Calculated properties

formula  symmetry  system  functional  remark  bulk modulus K [GPa]  expt.
Mg4PdHg2  R-3m  keeping the Mg4PdZn2 lattice  GGA-PBEsol  -  92  -
CoAg7  Fm-3m  keeping the CoPd7 lattice  GGA-PBEsol  -  228  -
Pd5AuBi  P4/mmm  -  r²SCAN  -  143  -
RbAgSiCl6  P312  -  r²SCAN  -  17  -
MoCo5  Cmmm  -  SevenNet-l3i5 (machine-learned potential)  -  223  -
ZrRuCoAl  F-43m  on the lattice of ZrRuCoGa  r²SCAN  -  195  -
BaLuTe2H  P4/mmm  -  PET-MAD-S 1.6 (machine-learned potential)  -  41  -
HfCr2In  P4/mmm  -  PET-OMat-S (machine-learned potential)  not the ground state  105  -
Ti5Mo4Ni  P4/mmm  -  EAM (force field)  -  161  -
alpha-cadmium indium selenide  -  -  r²SCAN  -  35  -
barium thioaluminate  I422  -  vdW-DF2  -  33  -
BaZnS2O8  P-3  -  MACE-MPA-0 (machine-learned potential)  -  39  -
InAl5P6  C222  -  PET-MAD-S 1.6+D3(BJ) (machine-learned potential)  -  79  -
In2PAs  P3m1  -  GFN1-xTB (tight binding)  -  61  -
Al4GeSb2Se  I-42m  on the lattice of Ga4GeSb2Se  GGA-PBEsol  -  58  -
HgF2  Pnma  -  LDA  -  123  HgF2 (Fm-3m): bulk modulus = 94.4 GPa (powder, high-pressure X-ray diffraction)